Computed values

* ZnCd7S2Se2Te4 (Pm): PBEsol density 5.591 g/cm³, mean distance to the nearest neighbour 2.610 Å, lattice constant a 7.565 Å, lattice constant b 4.369 Å, lattice constant c 14.46 Å, β of the conventional cell 100.1 °
* MgCd2Zn3Se6 (P31m): LDA density 5.314 g/cm³, mean distance to the nearest neighbour 2.455 Å, lattice constant a 7.021 Å, lattice constant c 6.728 Å, mean distance from Mg to its 4 nearest neighbours 2.508 Å, mean distance from Cd to its 4 nearest neighbours 2.574 Å
* La4MgZn3 (Im-3m): PBE density 5.822 g/cm³, mean distance to the nearest neighbour 3.300 Å, lattice constant a 7.621 Å, mean distance from Zn to its 8 nearest neighbours 3.300 Å, mean distance from Mg to its 8 nearest neighbours 3.300 Å
* Li3AlGa2O6 (C2/m): PBEsol density 4.560 g/cm³, mean distance to the nearest neighbour 1.985 Å, lattice constant a 4.989 Å, lattice constant b 8.640 Å, lattice constant c 5.068 Å, β of the conventional cell 109.2 °
* Mo3Co2Si3 (Cmcm): PBE density 7.748 g/cm³, mean distance to the nearest neighbour 2.333 Å, lattice constant a 3.626 Å, lattice constant b 9.601 Å, lattice constant c 12.06 Å, mean distance from Mo to its 15 nearest neighbours 2.860 Å
* HfMn2 (P63/mmc): PBEsol density 11.83 g/cm³, mean distance to the nearest neighbour 2.531 Å, lattice constant a 4.830 Å, lattice constant c 8.015 Å, mean distance from Hf to its 16 nearest neighbours 2.875 Å [observed: a = 5.007, c = 8.237 Å (MgZn2 type (C14))]
* barium metasilicate (P212121): PBEsol density 4.476 g/cm³, mean distance to the nearest neighbour 1.821 Å, lattice constant a 4.555 Å, lattice constant b 5.581 Å, lattice constant c 12.46 Å, mean distance from Si to its 4 nearest neighbours 1.640 Å [observed: density = 4.4 g/cm³, a = 4.585, b = 5.619, c = 12.45 Å (powder XRD, on the paper's own axes)]
* Rb2NaAgTi2O6 (C2): PBEsol density 4.554 g/cm³, mean distance to the nearest neighbour 2.081 Å, lattice constant a 5.903 Å, lattice constant b 11.06 Å, lattice constant c 5.533 Å, β of the conventional cell 95.05 °
* Fe6ZnHgC2 (Fm-3m): PBE density 9.223 g/cm³, mean distance to the nearest neighbour 2.075 Å, lattice constant a 7.664 Å, mean distance from Zn to its 12 nearest neighbours 2.710 Å, mean distance from Hg to its 12 nearest neighbours 2.710 Å
* SnPbGeSiO8 (Pmmm): PBEsol density 7.008 g/cm³, mean distance to the nearest neighbour 1.916 Å, lattice constant a 3.050 Å, lattice constant b 6.499 Å, lattice constant c 6.629 Å, mean distance from Sn to its 6 nearest neighbours 2.008 Å
* ordered ZnTe0.75Se0.25 (P-43m): PBEsol density 5.661 g/cm³, mean distance to the nearest neighbour 2.535 Å, lattice constant a 5.964 Å, mean distance from Te to its 4 nearest neighbours 2.616 Å, mean distance from Se to its 4 nearest neighbours 2.487 Å
* cobalt metastannate (R3c): PBE (remark: not the ground state) density 6.447 g/cm³, mean distance to the nearest neighbour 2.041 Å, lattice constant a 5.332 Å, lattice constant c 14.16 Å, mean distance from Co to its 6 nearest neighbours 2.148 Å
* GaBAl2N2P2 (Pm): PBEsol density 3.526 g/cm³, mean distance to the nearest neighbour 1.868 Å, lattice constant a 5.358 Å, lattice constant b 3.361 Å, lattice constant c 5.876 Å, β of the conventional cell 92.83 °
* HfZr2CN2 (Cmcm): PBE density 9.029 g/cm³, mean distance to the nearest neighbour 2.287 Å, lattice constant a 4.610 Å, lattice constant b 13.88 Å, lattice constant c 4.608 Å, mean distance from Zr to its 6 nearest neighbours 2.315 Å
* GeHfSiO6 (P2): PBE density 3.750 g/cm³, mean distance to the nearest neighbour 1.706 Å, lattice constant a 5.365 Å, lattice constant b 6.150 Å, lattice constant c 5.666 Å, β of the conventional cell 117.3 °
* ordered ZnS0.8Se0.2 (Imm2): r²SCAN density 4.402 g/cm³, mean distance to the nearest neighbour 2.342 Å, lattice constant a 3.851 Å, lattice constant b 19.25 Å, lattice constant c 5.435 Å, mean distance from Zn to its 4 nearest neighbours 2.357 Å
* InGa3Se2S2 (P3m1): PBE+D3(BJ) (remark: doubtful) density 4.678 g/cm³
* In6SbAs5 (P31m): PBEsol density 5.609 g/cm³, mean distance to the nearest neighbour 2.651 Å, lattice constant a 7.529 Å, lattice constant c 7.147 Å, mean distance from Sb to its 4 nearest neighbours 2.799 Å, mean distance from As to its 4 nearest neighbours 2.644 Å
* In3AlP3Sb (Aem2): PBEsol density 4.697 g/cm³, mean distance to the nearest neighbour 2.475 Å, lattice constant a 8.407 Å, lattice constant b 8.352 Å, lattice constant c 11.81 Å, mean distance from Sb to its 4 nearest neighbours 2.724 Å
* AlIn3N4 (Pm-3m): PBEsol density 7.623 g/cm³, mean distance to the nearest neighbour 2.266 Å, lattice constant a 4.533 Å, mean distance from Al to its 6 nearest neighbours 2.266 Å, mean distance from In to its 6 nearest neighbours 2.266 Å
* In3Al3P2As4 (C222): PBE density 4.300 g/cm³, mean distance to the nearest neighbour 2.497 Å, lattice constant a 5.867 Å, lattice constant b 17.61 Å, lattice constant c 5.885 Å, mean distance from Al to its 4 nearest neighbours 2.470 Å
* Li3SbSe3 (R-3): PBEsol density 4.054 g/cm³, mean distance to the nearest neighbour 2.591 Å, lattice constant a 7.365 Å, lattice constant c 19.86 Å, mean distance from Se to its 5 nearest neighbours 2.616 Å
* Y2Ga2AlInN6 (P1): LDA density 5.649 g/cm³, mean distance to the nearest neighbour 1.974 Å, lattice constant a 5.237 Å, lattice constant b 5.915 Å, lattice constant c 5.934 Å, mean distance from Al to its 4 nearest neighbours 1.872 Å
* BaSrH3NSe6 (P-62c): r²SCAN density 4.236 g/cm³, mean distance to the nearest neighbour 1.903 Å, lattice constant a 8.485 Å, lattice constant c 9.001 Å, mean distance from Ba to its 15 nearest neighbours 3.514 Å, mean distance from Sr to its 15 nearest neighbours 3.504 Å
* Ca2Pd2In (C2/c): r²SCAN density 5.878 g/cm³, mean distance to the nearest neighbour 2.840 Å, lattice constant a 10.16 Å, lattice constant b 5.741 Å, lattice constant c 8.167 Å, β of the conventional cell 104.7 ° [observed: a = 10.176, b = 5.741, c = 8.127 Å (X-ray powder and single-crystal diffraction, on the paper's own axes)]
* InGa3SbP3 (R3m): PBE density 4.593 g/cm³, mean distance to the nearest neighbour 2.471 Å, lattice constant a 8.209 Å, lattice constant c 10.01 Å, mean distance from In to its 4 nearest neighbours 2.609 Å, mean distance from Ga to its 4 nearest neighbours 2.481 Å
* In2Ga2AsP3 (Pm): PBE density 4.599 g/cm³, mean distance to the nearest neighbour 2.447 Å, lattice constant a 6.707 Å, lattice constant b 4.080 Å, lattice constant c 7.086 Å, β of the conventional cell 90.09 °
* W3TaMo2B2P2 (Pm): PBEsol density 13.04 g/cm³, mean distance to the nearest neighbour 2.268 Å, lattice constant a 6.257 Å, lattice constant b 3.127 Å, lattice constant c 6.614 Å, β of the conventional cell 97.30 °
* Cs8N2BrCl (F-43m): PBEsol density 2.613 g/cm³, mean distance to the nearest neighbour 2.887 Å, lattice constant a 14.53 Å, mean distance from Br to its 4 nearest neighbours 3.553 Å, mean distance from Cl to its 4 nearest neighbours 3.513 Å
* Si3GeN4O2 (P1): PBEsol density 3.281 g/cm³, mean distance to the nearest neighbour 1.683 Å, lattice constant a 4.926 Å, lattice constant b 5.299 Å, lattice constant c 5.311 Å, mean distance from Si to its 4 nearest neighbours 1.707 Å
* ordered Al0.75In0.25Sb (P-43m): PBE density 4.477 g/cm³, mean distance to the nearest neighbour 2.725 Å, lattice constant a 6.327 Å, mean distance from Al to its 4 nearest neighbours 2.710 Å, mean distance from In to its 4 nearest neighbours 2.832 Å
* Hf5ZrSi2O16 (I-4m2): r²SCAN density 8.669 g/cm³, mean distance to the nearest neighbour 1.892 Å, lattice constant a 7.049 Å, lattice constant c 9.989 Å, mean distance from Zr to its 4 nearest neighbours 2.069 Å, mean distance from Hf to its 4 nearest neighbours 2.048 Å